First-principles data

DFT-PBEsol gives trigonal BAlAsSb in P3m1 (remark: without LO-TO splitting) a highest zone-center phonon of 539 cm-1.
PET-OMat-S (machine-learned potential) predicts that tetragonal BaZrGa<sub>6</sub> in P4/mmm has a bulk modulus of 55 GPa.
DFT-r2SCAN gives orthorhombic ordered MoGe<sub>0.5</sub>Si<sub>1.5</sub> in Aem2 a density of 6.997 g/cm³, a mean distance to the nearest neighbour of 2.591 Å, a lattice constant a of 9.150 Å, a lattice constant b of 4.574 Å, a lattice constant c of 7.910 Å and a mean distance from the Mo site to its 10 nearest neighbours of 2.635 Å.
DFT-PBEsol predicts that tetragonal GeBiSbSe<sub>4</sub> in I-4m2 has a volume of 26.0 Å³/atom.
DFT-PBEsol gives zinc-blende Si<sub>0.5</sub>Ge<sub>0.5</sub> ((001) plane strained biaxially by -1.5%) (remark: without LO-TO splitting) a highest zone-center phonon of 419 cm-1. When Si0.5Ge0.5 (diamond-type random alloy, Fd-3m) is measured, the highest zone-centre phonon is 490 cm⁻¹ (film, 300 K, Raman scattering).
DFT-PBE gives NiAs-type aluminum phosphide ((0001) plane strained biaxially by +1%) a calculated band gap of 0.00 eV. When unstrained AlP (adamantine, F-43m) is measured, the band gap is 2.41 eV (300 K).
DFT-PBE predicts that rhombohedral ordered PbHgS<sub>1.5</sub>Se<sub>0.5</sub> in R3m has a hole mass (harmonic mean over directions) of 0.682 m_e.
DFT-PBE predicts that cubic ReNiAs in F-43m (lattice parameters set to ReNiSb values) has a magnetic moment of 0.81 μB/atom.